DFT results

Hf$_{3}$N$_{4}$ (trihafnium tetranitride) (space group C2/m)
functional: r²SCAN
lattice parameter a: 10.58 Å
length of lattice vector b: 3.201 Å
c: 5.631 Å

ZrIn$_{2}$F$_{6}$ (space group C2/m), O-on-F substitution (site 1 of 2), 1/18 substitution
functional: GGA-PBEsol
lattice parameter a: 7.051 Å
length of lattice vector b: 7.556 Å
c: 6.471 Å
mean dopant–nearest-neighbour distance: 1.962 Å
relative change in volume per atom: -4.319 %

Al$_{7}$Au$_{2}$Sr$_{3}$ (space group C2/m), Sn-on-Al substitution (7-fold site), 1/21 substitution
functional: r²SCAN
lattice parameter a: 10.13 Å
length of lattice vector b: 5.786 Å
c: 9.620 Å
⟨d⟩ from the doped site to its 7 NNs: 2.966 Å
relative change in volume per atom: 1.030 %

Ta3Nb5C4 (space group P3m1)
functional: r²SCAN
lattice parameter a: 3.125 Å
c: 19.87 Å

MoO3-II (space group P21/m), Fe substituting for Mo, 1 in 8
functional: r²SCAN+rVV10
lattice parameter a: 3.962 Å
length of lattice vector b: 3.677 Å
c: 7.104 Å
⟨d⟩ from the doped site to its 4 NNs: 1.934 Å
relative change in volume per atom: 2.314 %

Zr$_{9}$Hf$_{3}$O$_{4}$ (space group R32)
functional: r²SCAN
lattice parameter a: 5.631 Å
c: 31.05 Å

Al$_{2}$Co$_{3}$Si (space group P4/mmm)
functional: r²SCAN
lattice parameter a: 2.791 Å
c: 8.492 Å

Fe6Co5Pd (space group P-3m1)
functional: GGA-PBEsol
lattice parameter a: 4.007 Å
c: 9.875 Å

Mo$_{7}$Nb$_{9}$ (space group Pm$\bar{3}$m), Pb-on-Mo substitution (site 2 of 3), 1/14 substitution
functional: r²SCAN
lattice parameter a: 6.489 Å
⟨d⟩ from the doped site to its 8 NNs: 2.890 Å
relative change in volume per atom: 1.578 %

BaPd2Ge (space group P63/mmc)
functional: r²SCAN
lattice parameter a: 4.396 Å
c: 11.26 Å
crystal density: 7.450 g cm⁻³
average nearest-neighbor distance: 2.768 Å
shortest interatomic distance d$_{min}$: 2.586 Å

GaHf$_{3}$C (space group Cmcm), Mn-on-Hf substitution (14-fold site), 8.33% Mn substitution
functional: GGA-PBEsol
lattice parameter a: 3.299 Å
length of lattice vector b: 11.38 Å
c: 8.633 Å
⟨d⟩ from the doped site to its 2 NNs: 2.083 Å
relative change in volume per atom: -2.494 %

GaNb$_{4}$Te$_{6}$Se$_{2}$ (space group Imm2)
functional: r²SCAN
lattice parameter a: 7.834 Å
length of lattice vector b: 7.976 Å
c: 11.04 Å

VNi2Ga (space group I4/mmm)
functional: GGA-PBEsol
lattice parameter a: 3.923 Å

Sn$_{2}$Pd$_{4}$Mg (space group R$\bar{3}$m), Cu-on-Pd substitution (5-fold site), 1/16 substitution
functional: r²SCAN
lattice parameter a: 4.456 Å
c: 21.87 Å
⟨d⟩ from the doped site to its 5 NNs: 2.688 Å
relative change in volume per atom: -0.299 %

MoRh$_{2}$O$_{6}$ (space group P4$_{2}$/mnm)
functional: r²SCAN
lattice parameter a: 4.609 Å
c: 9.075 Å
crystal density: 6.852 g cm⁻³
average nearest-neighbor distance: 1.941 Å
shortest interatomic distance d$_{min}$: 1.913 Å
observed: a = 4.606, c = 9.063 Å (diffraction)

ScAlN2 (space group P4mm), Zr substituting for Sc (site 1 of 3), 1 in 12
functional: r²SCAN
lattice parameter a: 3.073 Å
c: 12.74 Å
⟨d⟩ from the doped site to its 6 NNs: 2.171 Å
relative change in volume per atom: 0.488 %

Sc$_{2}$PAs (space group P4/mmm), Se-on-As substitution, 1/8 substitution
functional: r²SCAN
lattice parameter a: 3.816 Å
c: 5.397 Å
⟨d⟩ from the doped site to its 6 NNs: 2.737 Å
relative change in volume per atom: -0.112 %

RhMnLaGe$_{2}$ (space group I$\bar{4}$m2)
functional: GGA-PBEsol
lattice parameter a: 4.093 Å
c: 10.72 Å

arsenopyrite-type iridium dinitride, P-on-N substitution (site 1 of 2), 1/32 substitution
functional: r²SCAN
lattice parameter a: 4.865 Å
length of lattice vector b: 4.933 Å
c: 4.910 Å
mean dopant–nearest-neighbour distance: 1.625 Å
relative change in volume per atom: 1.993 %

hcp Ag (space group P63/mmc), Na substituting for Ag, 1 in 36
functional: r²SCAN
lattice parameter a: 2.906 Å
c: 4.772 Å
⟨d⟩ from the doped site to its 12 NNs: 2.937 Å
relative change in volume per atom: 0.561 %

GaV$_{2}$C (space group P6$_{3}$/mmc), Ir-on-Ga substitution, 1/8 substitution
functional: r²SCAN
lattice parameter a: 2.912 Å
c: 12.82 Å
⟨d⟩ from the doped site to its 12 NNs: 2.804 Å
relative change in volume per atom: -0.022 %

Al$_{2}$Ga$_{4}$P$_{3}$Sb$_{3}$ (space group Cm), Si-on-Al substitution (next to 4 Sb), 25% Si substitution
functional: r²SCAN
lattice parameter a: 13.47 Å
length of lattice vector b: 4.154 Å
c: 11.49 Å
⟨d⟩ from the doped site to its 4 NNs: 2.575 Å
relative change in volume per atom: -0.246 %

Hg2Zn6S5Se3 (space group P3m1), P substituting for S (site 4 of 5), 1 in 15
functional: r²SCAN
lattice parameter a: 3.932 Å
c: 26.52 Å
⟨d⟩ from the doped site to its 4 NNs: 2.314 Å
relative change in volume per atom: -0.072 %

Ag2SnSTe2 (space group Cm)
functional: GGA-PBEsol
lattice parameter a: 7.454 Å
length of lattice vector b: 13.24 Å
c: 7.073 Å

Au$_{6}$CaSi$_{2}$ (space group P4/mmm)
functional: r²SCAN
lattice parameter a: 4.388 Å
c: 8.563 Å

Pt$_{5}$W (space group Cmmm)
functional: r²SCAN
lattice parameter a: 3.919 Å
length of lattice vector b: 11.78 Å
c: 3.982 Å

SnTa$_{3}$ (space group Pm$\bar{3}$n), vanadium-on-Ta substitution, 1/24 substitution
functional: r²SCAN
lattice parameter a: 5.280 Å
⟨d⟩ from the doped site to its 14 NNs: 3.054 Å
relative change in volume per atom: -0.702 %

cubic strontium ferrate(IV)
functional: r²SCAN
lattice parameter a: 3.827 Å
observed: a = 3.869 Å (perovskite, cubic or pseudocubic perovskite cell)

Sn$_{3}$Pd$_{12}$Cr (space group P4/mmm), In-on-Sn substitution (site 1 of 2), 1/6 substitution
functional: r²SCAN
lattice parameter a: 3.989 Å
c: 15.79 Å
⟨d⟩ from the doped site to its 12 NNs: 2.832 Å
relative change in volume per atom: -0.085 %

Cd5SeTe4 (space group I-4m2), Bi substituting for Te (site 2 of 2), 1 in 12
functional: r²SCAN
lattice parameter a: 4.558 Å
c: 32.77 Å
⟨d⟩ from the doped site to its 4 NNs: 2.850 Å
relative change in volume per atom: 0.456 %

Li$_{2}$Ti$_{6}$O$_{13}$ (lithium hexatitanate) (space group C2/m), In-on-Ti substitution (site 2 of 3), 1/12 substitution
functional: r²SCAN
lattice parameter a: 15.45 Å
length of lattice vector b: 3.766 Å
c: 9.201 Å
⟨d⟩ from the doped site to its 6 NNs: 2.173 Å
relative change in volume per atom: 1.786 %

AlGa$_{2}$InP$_{4}$ (space group Pmm2), Pb-on-In substitution, 1/4 substitution
functional: r²SCAN
lattice parameter a: 3.938 Å
length of lattice vector b: 3.945 Å
c: 11.28 Å
⟨d⟩ from the doped site to its 4 NNs: 2.672 Å
relative change in volume per atom: 1.310 %